{"compound": "WMoO6", "space_group": "P21/m", "system": "+3% biaxial strain in the (001) plane, other dimensions held", "method": "DFT (PBE)", "⟨σ∥⟩ (tension positive) [GPa]": 10.12}
{"compound": "BeP2SSc2", "space_group": "P-6m2", "system": "under 3 GPa", "method": "PET-MAD-S 1.6+D3(BJ) (machine-learned potential)", "volume per atom [Å^3/atom]": 20}
{"compound": "AgNa3O2", "space_group": "R-3m", "method": "AM05", "ΔHf [eV/atom]": -0.9}
{"compound": "CsPbF3", "space_group": "Amm2", "method": "DFT (PBE)", "theoretical E_gap [eV]": 3.1}
{"compound": "AlLiO2", "space_group": "P3m1", "method": "DFT (PBEsol)", "ΔHf [eV/atom]": -2.5, "experiment": "AlLiO2 (P41212): formation enthalpy = -1190 kJ/mol (298 K, Kubaschewski's thermochemical tables)"}
{"compound": "PbS4Sn3", "space_group": "R-3m", "method": "MACE-MPA-0 (machine-learned potential)", "volume per atom [Å^3/atom]": 26}
{"compound": "F2HLi", "space_group": "R-3m", "method": "DFT (PBEsol)", "theoretical minimum direct band gap [eV]": 8.326}
{"compound": "MgZnSn2O6", "space_group": "Cm", "method": "rigid-ion Morse (force field)", "minimum optical phonon frequency ω_min at the Γ point (imaginary modes negative) [cm^-1]": 110.3}
{"compound": "ordered Sn0.5Si0.5O2", "space_group": "C2", "system": "biaxial ε∥ = +1.2%, (010) plane", "method": "DFT (PBE)", "volume per atom [Å^3/atom]": 19}
{"compound": "ZnSiN2", "space_group": "P3m1", "system": "at 6 GPa", "method": "MACE-MPA-0 (machine-learned potential)", "minimum optical phonon frequency ω_min at the Γ point (imaginary modes negative) [cm^-1]": 159.7}
{"compound": "delta-CuTi", "space_group": "P4/mmm", "system": "+3.6% uniaxial strain parallel to [100]", "method": "vdW-DF-cx", "remark": "doubtful: the average over energy may be far from the value at the Fermi level itself, and can even change the other way", "density of states N(E) averaged over approximately EF ± 0.2 eV [states/eV per atom]": 1.133}
{"compound": "FHV2", "space_group": "P-4m2", "method": "MACE-MPA-0 (machine-learned potential)", "remark": "doubtful: it relaxed to a cell whose proportions differ from the given one's by over 8%", "Voigt–Reuss–Hill shear modulus [GPa]": 33.24, "E_VRH [GPa]": 90.15, "elastic modulus C11 [GPa]": 127.1, "elastic modulus C12 [GPa]": 60.79, "elastic modulus C13 [GPa]": 108.2, "elastic modulus C33 [GPa]": 241.8}